{"formula": "Ti-Rh-Co-In compound TiRhCoIn", "sg": "I-4m2", "case": "V_Rh^0, 32-atom cell", "xc": "PBEsol", "density of states within about 0.4 eV of the Fermi energy [states/eV per atom]": 0.613, "spin polarisation of the electronic states near the Fermi level [%]": -0.02, "net spin magnetic moment per cell [μB]": 0.507, "highest spin moment of any atom [μB]": 0.964}
{"formula": "NiCu4Al5", "sg": "P4/mmm", "xc": "PBEsol", "remark": "without LO-TO splitting", "ω_max(Γ) [cm⁻¹]": 370}
{"formula": "Zr-Ti-Co compound ZrTi4Co", "sg": "P4/mmm", "case": "W_Zr, 1 in 4", "xc": "r2SCAN", "density of states within about 0.4 eV of the Fermi energy [states/eV per atom]": 1.064, "spin polarisation of the electronic states near the Fermi level [%]": 2.87, "net spin magnetic moment per cell [μB]": 1.823, "highest spin moment of any atom [μB]": 1.211}
{"formula": "Zr4Zn3Al", "sg": "P4/mmm", "case": "neutral Al-on-Zn antisite (site 1 of 2), 32-atom cell, from the pure elements", "xc": "r2SCAN+SOC", "remark": "doubtful: it includes the strain energy of another functional's geometry", "defect formation enthalpy ΔHf [eV]": -0.33}
{"formula": "InGa4P4As(010) surface", "sg": "Cm", "case": "3.9 Å film", "xc": "HISS+SOC", "theoretical minimum direct band gap [eV]": 2.863}
{"formula": "In4Al2As5Sb", "sg": "P3m1", "case": "In_As^0 (site 1 of 5), 36-atom cell, from the pure elements", "xc": "vdW-DF2", "remark": "doubtful: it includes the strain energy of another functional's geometry", "defect formation enthalpy ΔHf [eV]": 2.77}
{"formula": "SrAu2ZnSn", "sg": "I-4m2", "case": "Cu substituting for Zn, 1 in 5", "xc": "optB88-vdW", "remark": "doubtful: it includes the strain energy of another functional's geometry", "substitutional energy [eV]": 0.33}
{"formula": "Rb2TeSeS4", "sg": "P1", "xc": "LDA", "volume [Å³/atom]": 28.7}
{"formula": "NaGaTe2", "sg": "I-42d", "xc": "PBEsol+D3(BJ)", "theoretical widest band gap in the vicinity of the Fermi level [eV]": 1.446, "theoretical HOMO-LUMO gap [eV]": 1.446}
{"formula": "titanium chromium telluride (TiCr3Te8)", "sg": "R-3m", "case": "sheet, 1 layer", "xc": "TM", "remark": "doubtful: it includes the strain energy of another functional's geometry", "formation enthalpy [eV/atom]": -0.31}
{"formula": "HfPt2Au", "case": "(110) film, about 12 Å thick, with Pd for the outermost Au", "xc": "mBEEF", "work function [eV]": 4.63}
{"formula": "Zr2TaS6", "sg": "C2/m", "case": "sheet, 2 layers", "xc": "rVV10", "work function [eV]": 5.42}
{"formula": "copper molybdenum oxide (Cu3Mo2O9)", "sg": "P-1", "case": "Br_O (site 3 of 9), 1 in 18", "xc": "r2SCAN", "highest spin moment of any atom [μB]": 0.628}
{"formula": "SnPtO4", "sg": "I41md", "case": "(110) surface, 4.6 Å film", "xc": "PBEsol", "theoretical minimum direct band gap [eV]": 0.523}
{"formula": "Mg-Fe-Rh-Pt compound MgFeRhPt", "sg": "F-43m", "case": "(110) surface plane, 4.3 Å film", "xc": "r2SCAN", "density of states within about 0.2 eV of the Fermi energy [states/eV per atom]": 0.557, "spin polarisation of the electronic states near the Fermi level [%]": -46.73, "highest spin moment of any atom [μB]": 3.460}
{"formula": "Na3Sn2F6Cl", "sg": "R-3c", "case": "Ca_Na (site 2 of 2), 1 in 6", "xc": "TPSSh", "remark": "doubtful: the cells may be in different spin or electronic states, so their differences needn't come from the stated change", "theoretical widest band gap in the vicinity of the Fermi level [eV]": 1.951, "net spin magnetic moment per cell [μB]": 0.000, "highest spin moment of any atom [μB]": 0.000, "lab value": "undoped Na3Sn2F6Cl (R-3c): optical gap = 3.88 eV (UV-vis-NIR diffuse reflectance edge)"}
{"formula": "ilmenite-type zinc tin trioxide", "case": "P_Zn, 12.5% P", "xc": "HSE06", "theoretical widest band gap in the vicinity of the Fermi level [eV]": 1.635, "theoretical HOMO-LUMO gap [eV]": 0.000, "lab value": "undoped ZnSnO3 (R-3): optical gap = 3.7 eV (at an unstated temperature, by optical absorption)"}
{"formula": "Hf4C2AsTe", "sg": "P-6m2", "case": "(11-20) surface, 5.1 Å film", "xc": "HSE12s", "density of states within about 0.2 eV of the Fermi energy [states/eV per atom]": 0.505}
{"formula": "InAlSb2", "sg": "P3m1", "xc": "PBEsol", "Voigt–Reuss–Hill shear modulus [GPa]": 24.11, "Hill-averaged Young's modulus [GPa]": 61.93, "c11 [GPa]": 82.99, "c12 [GPa]": 33.49, "c13 [GPa]": 24.99, "c33 [GPa]": 97.91}
{"formula": "InBP2", "sg": "R3m", "xc": "HSE06", "theoretical minimum direct band gap [eV]": 0.518}
{"formula": "zinc metasilicate ilmenite", "case": "Fe_Si, 1 in 8", "xc": "HSE06", "remark": "doubtful: the run may have ended in a false, metastable or unconverged electronic or spin state", "theoretical widest band gap in the vicinity of the Fermi level [eV]": 3.199, "theoretical HOMO-LUMO gap [eV]": 3.199, "net spin magnetic moment per cell [μB]": 2, "highest spin moment of any atom [μB]": 1.986}
{"formula": "Zr3GeSi", "sg": "Cmmm", "xc": "MACE-MPA-0 (machine-learned potential)", "volume [Å³/atom]": 19.0}
{"formula": "Au-Sn-Bi compound Au6Sn2Bi", "sg": "C2/c", "case": "(001) surface plane, 7.0 Å film", "xc": "HSE06", "remark": "doubtful: it includes the strain energy of another functional's geometry", "surface energy per unit area [J/m^2]": 0.41}
{"formula": "GeTiTe3", "case": "V_Ti^0 in a sheet, 30-atom cell", "xc": "PBEsol+DMFT", "maximum long-time d-shell magnetic moment in the paramagnetic phase [μB]": 0.334, "max. d-shell μ_inst [μB]": 1.562}